{"compound": "rock-salt AgF", "space_group": "Fm-3m", "lab value": "volume 14.89 Å³/atom (diffraction)", "method": "r2SCAN+rVV10", "volume [Å³ per atom]": 14.6}
{"compound": "hexagonal Ni3CuBi2", "space_group": "#187", "method": "DFT-r2SCAN", "volume [Å³ per atom]": 15.9}
{"compound": "MgZn4CdS6", "space_group": "C2", "method": "DFT-PBEsol", "volume [Å³ per atom]": 20.6}
{"compound": "trigonal GaAlBAs3", "space_group": "#156", "method": "DFT-PBE", "volume [Å³ per atom]": 20.4}
{"compound": "K3BrI2", "space_group": "P4/mmm", "method": "DFT (LDA)", "volume [Å³ per atom]": 33.2}
{"compound": "rhombohedral LiScF4", "space_group": "#166", "method": "PET-OMat-S (machine-learned potential)", "volume [Å³ per atom]": 11.5}
{"compound": "L10 MgIn", "lab value": "volume 23.03 Å³/atom (diffraction)", "method": "AM05", "volume [Å³ per atom]": 22.7}
{"compound": "rhombohedral Ta2NbN3", "space_group": "#155", "system": "+1.6% biaxial strain in the (10-10) plane", "method": "DFT (LDA)", "volume [Å³ per atom]": 10.7}
{"compound": "tetragonal TiNbO4", "space_group": "#115", "method": "DFT-PBEsol", "volume [Å³ per atom]": 10.1}
{"compound": "rhombohedral InGaNAs", "space_group": "#160", "system": "+2% biaxial strain in the (11-20) plane", "method": "PET-OMat-S (machine-learned potential)", "volume [Å³ per atom]": 19.7}
{"compound": "cubic FeCr2S4", "space_group": "#227", "system": "-1.2% uniaxial strain along [110]", "lab value": "unstrained FeCr2S4 (Fd-3m): volume 17.83 Å³/atom (diffraction)", "method": "DFT-PBEsol", "volume [Å³ per atom]": 16.2}
{"compound": "hexagonal InGaO3", "space_group": "#194", "lab value": "volume 11.42 Å³/atom (diffraction)", "method": "SevenNet-l3i5 (machine-learned potential)", "volume [Å³ per atom]": 12.0}
{"compound": "monoclinic ordered Mg0.5Cd0.5WO4", "space_group": "#3", "system": "+1.2% uniaxial strain along [001]", "method": "DFT-PBE", "volume [Å³ per atom]": 12.3}
{"compound": "orthorhombic In4BP4As", "space_group": "#44", "method": "SCAN", "volume [Å³ per atom]": 22.8}
{"compound": "tetragonal Mo2Ga3", "space_group": "#83", "method": "DFT-r2SCAN", "volume [Å³ per atom]": 15.2}
{"compound": "CoPt2Si6", "space_group": "I4/mmm", "method": "SevenNet-l3i5 (machine-learned potential)", "volume [Å³ per atom]": 14.8}
{"compound": "orthorhombic Li2NbSe2", "space_group": "#42", "method": "rev-vdW-DF2", "volume [Å³ per atom]": 20.9}
{"compound": "rhombohedral Sb2RuFeO6", "space_group": "#146", "method": "PET-OMat-S (machine-learned potential)", "volume [Å³ per atom]": 13.3}
{"compound": "trigonal Ag5SnPbO6", "space_group": "#149", "system": "-2.25% uniaxial strain along [11-20]", "method": "MACE-MPA-0 (machine-learned potential)", "volume [Å³ per atom]": 15.1}
{"compound": "monoclinic ordered Sc0.875In0.125N", "space_group": "#12", "system": "-1% biaxial strain in the (010) plane", "method": "PET-MAD-S 1.6 (machine-learned potential)", "volume [Å³ per atom]": 11.3}
{"compound": "orthorhombic BaTiO3", "space_group": "#38", "system": "+1% uniaxial strain along [010]", "lab value": "unstrained BaTiO3 (Amm2): volume 12.87 Å³/atom (diffraction)", "method": "rigid-ion Morse (force field)", "remark": "doubtful", "volume [Å³ per atom]": 12.9}
{"compound": "orthorhombic GeZr2O6", "space_group": "#21", "method": "DFT-PBE", "volume [Å³ per atom]": 22.7}
{"compound": "orthorhombic ordered Ga0.5Al0.5As", "space_group": "#31", "method": "DFT-PBE", "volume [Å³ per atom]": 23.8}
{"compound": "orthorhombic ordered Cd0.4Zn0.6Se0.8Te0.2", "space_group": "#44", "system": "+3% biaxial strain in the (001) plane", "method": "Stillinger-Weber (force field)", "volume [Å³ per atom]": 26.5}